Calculations on KMgScN2 in P-4m2 (+2.4% uniaxial strain along [001]) with PET-OMAD-S+D3(BJ) (machine-learned potential) yield a mean atomic volume of 18 Å3/atom.
With DFT-HSE06, we obtain for rhombohedral BaTiO3 ((0001) biaxial strain, ε = -1%) a calculated E_gap of 3.7 eV. Measurements on unstrained BaTiO3 (tetragonal, P4mm) find a band gap of 3.3 eV.
Calculations on ThOs2Si2 in I4/mmm, no. 139 (under uniaxial strain of -1.5% in the [001] direction) with TPSS yield a density of electronic states g(E) within roughly 0.2 eV on either side of the Fermi level of 0.472 states/eV per atom.
With PET-OMat-S+D3(BJ) (machine-learned potential), we obtain for NiPS3 in C2/m (+3% biaxial strain in the (001) plane, other dimensions held) an E_strained − E_unstrained of 16.03 meV per atom and a mean in-plane normal stress in the tension-positive convention of 4.666 GPa.
Calculations on Ga2AsSb in P3m1 with PET-MAD-S 1.6 (machine-learned potential) yield a lowest zone-center optical phonon frequency (negative if imaginary) of 55.15 cm^-1.
With CHGNet 0.3.0 (machine-learned potential), we obtain for ordered Ge0.5Si0.5O2 in C2, no. 5 (under uniaxial strain of +1.5% in the [001] direction) a mean atomic volume of 17 Å3/atom.
Calculations on SmTe in P6_3/mmc, no. 194 (starting from the NiAs-type structure) with PET-OMat-S (machine-learned potential) yield a Debye characteristic temperature from elastic data of 187.6 K. Measurements on SmTe (NaCl type, Fm-3m) find a Debye temperature of 151 K (298 K, diffraction, X-ray Debye-Waller factors).
With DFT-PBEsol, we obtain for w-AlN (under uniaxial strain of +2% in the [11-20] direction) a cell parameter a of 3.115 Å, a unit-cell parameter c of 4.962 Å, a theoretical density of 3.224 g/cc, an avg. NN distance r_NN of 1.894 Å, a shortest center-to-vertex distance in the N coordination polyhedron of 1.894 Å and a maximum distance from N to its first-shell neighbors of 1.906 Å. Measurements on unstrained AlN (P63mc) find a density of 3.3 g/cm³ (ceramic, 99% purity). Measurements on unstrained AlN (wurtzite, P63mc) find a = 3.111, c = 4.979 Å.
With PBE+U, we obtain for Mg3Co3B4O12 in R3, no. 146 an E_form of -2.5 eV/atom.
With revPBE, we obtain for Zn2Ga2O5 in P6_3/mmc, no. 194 (at the lattice parameters of Zn2In2O5) a calculated lowest direct bandgap of 0.704 eV.
Calculations on Mg2Mn2N in P4/mmm with PET-OMat-S (machine-learned potential) (remark: not the ground state) yield an elastic stiffness coefficient c44 of 61.90 GPa, a Poisson's ratio (Voigt–Reuss–Hill average) of 0.206, a longitudinal sound velocity v_l (polycrystalline) of 5.628 km/s, a polycrystalline transverse sound velocity of 3.424 km/s and a Debye characteristic temperature from elastic data of 465.3 K.
With MACE-MPA-0+D3(BJ) (machine-learned potential), we obtain for PbSiI6 in C2, no. 5 a mean atomic volume of 39 Å3/atom.
Calculations on CaSrAl7Ge in P4mm (on the lattice of BaSrAl7Ge) with DFT-PBE yield an avg. NN distance r_NN of 2.808 Å and a ⟨d⟩ from the Ca site to its 16 NNs of 3.515 Å.
Calculations on MnSe in P6_3/mmc, no. 194 (pressurized to 4 GPa) with DFT-PBEsol (remark: not the ground state) yield a calculated E_gap of 0.0 eV. Measurements on MnSe (NaCl type, Fm-3m) at ambient pressure find a band gap of 2.5 eV.
Calculations on CuGe2Zn3O6 in P4mm, no. 99 (pressurized to 6 GPa) with rev-vdW-DF2 yield a volumetric strain of -7.857 %.
Calculations on RuCo5 in C2/m, no. 12 with LDA (VWN) yield a density of electronic states g(E) within roughly 0.2 eV on either side of the Fermi level of 1.614 states/eV per atom, a spin polarisation near the Fermi level of -17.33 % and a highest spin magnetic moment among all atomic sites of 1.495 Bohr magnetons.
Calculations on antifluorite Mg2Sn in Fm-3m with PBE+SOC yield a calculated E_gap of 0.0 eV. As measured, Mg2Sn (Fm-3m) has a band gap of 0.21 eV (antifluorite, 298 K).
With DFT-PBE, we obtain for In2GaP3 in P3m1, no. 156 a calculated lowest direct bandgap of 0.425 eV.
Calculations on ordered Cd0.5Zn0.5O in P3m1, no. 156 (uniaxial ε_[0001] = +1.5%, ε_⊥ = 0) with PET-OMat-S (machine-learned potential) yield an E_strained − E_unstrained of 1.789 meV per atom and a stress along the uniaxial loading direction (positive for tension) of 2.603 GPa.
Calculations on CsVOF4 in Pnma, no. 62 with PBE+U yield a cell parameter a of 5.679 Å, a cell parameter along the b axis of 6.487 Å and a unit-cell parameter c of 14.38 Å. Experimentally, it has a = 5.484, b = 6.342, c = 14.034 Å (diffraction, on the paper's own axes).
With PBE0@PBE, we obtain for Si2CO6 in C2, no. 5 a calculated lowest direct bandgap of 8.883 eV.
Calculations on AuAlO2 in R-3m with DFT-PBE yield a mean atomic volume of 11 Å3/atom.
With PET-MAD-S 1.6 (machine-learned potential), we obtain for rocksalt ZrN in Fm-3m, no. 225 (uniaxial ε_[001] = +3%, ε_⊥ = 0) an E_strained − E_unstrained of 14.26 meV per atom and a stress along the uniaxial loading direction (positive for tension) of 11.96 GPa.
Calculations on fcc Ni with DFT (LDA) yield a Debye characteristic temperature from elastic data of 531.3 K. In the lab, it shows a Debye temperature of 450 K (face-centered cubic, calorimetric, low-temperature specific heat).
Calculations on ordered MgS0.6Se0.4 in R3m, no. 160 with DFT (LDA) yield a m_h* (harmonic average over directions) of 0.675 m₀.
With DFT-PBE, we obtain for AsTaTe4 in Cmmm a density of electronic states g(E) within roughly 0.2 eV on either side of the Fermi level of 0.405 states/eV per atom.
Calculations on BaCoSO in Cmcm, no. 63 (under uniaxial strain of +0.75% in the [010] direction) with DFT-PBEsol yield a magnetization M of 0.7 Bohr magnetons per atom.
With PW91, we obtain for FeNi in Pm-3m, no. 221 a density of electronic states g(E) within roughly 0.2 eV on either side of the Fermi level of 1.529 states/eV per atom, an average v_F of 2.732 10⁵ m/s, a spin polarisation near the Fermi level of -77.66 % and a highest spin magnetic moment among all atomic sites of 2.745 Bohr magnetons. When FeNi (alloy, Fm-3m) is measured, the ordered moment is 2.6 μB (for Fe, neutron diffuse scattering).
Calculations on PbZnSTe in R3m, no. 160 with DFT (LDA) yield an E_form of -0.3 eV/atom.
With DFT-PBEsol, we obtain for BaSr2Ti3O9 in P-3m1 (+1% biaxial strain in the (0001) plane, other dimensions held) (remark: doubtful: the result may have an error that comes from the set-up or the analysis) a conduction-band effective mass of 0.56 m₀.
Calculations on ordered Ga0.5Al0.5As0.5Sb0.5 in R3m, no. 160 with GW (G0W0@PBE) yield a calculated E_gap of 1.0 eV.
Calculations on ScRuP in P-62m, no. 189 with DFT-PBE yield a density of electronic states g(E) within roughly 0.2 eV on either side of the Fermi level of 0.330 states/eV per atom.